Computed values

* In2AlP2As (space group Cm): GGA-PBEsol bulk modulus K 69 GPa
* hexagonal BiNa6Sb (space group P-6m2): SevenNet-0 (machine-learned potential) bulk modulus K 17 GPa
* monoclinic Ag2AsFO3 (space group C2/c): GGA-PBEsol bulk modulus K 47 GPa
* ZrSSe (space group P-3m1): r2SCAN+D3(BJ) bulk modulus K 36 GPa
* monoclinic GeO7Sc2Si (space group Cm): MACE-MPA-0 (machine-learned potential) bulk modulus K 148 GPa
* Sc2YAlN4 (space group P4/mmm): PET-OMat-S+D3(BJ) (machine-learned potential) bulk modulus K 187 GPa
* hexagonal NaPSn (space group P63mc): GGA-PBE bulk modulus K 28 GPa
* orthorhombic SeTe2Zn3 (space group C222): Stillinger-Weber (force field) bulk modulus K 68 GPa
* InGa5P4 (space group R3m): SevenNet-0 (machine-learned potential) bulk modulus K 56 GPa
* monoclinic hafnium silicate (HfSiO4) (space group P2): GGA-PBEsol bulk modulus K 40 GPa
* zinc-blende GaP (space group F-43m): PBE+D3(BJ) bulk modulus K 83 GPa; vs experimental value: bulk modulus 88.7 GPa
* monoclinic S4Se4Sn3Ti (space group C2/m): SevenNet-l3i5 (machine-learned potential) bulk modulus K 32 GPa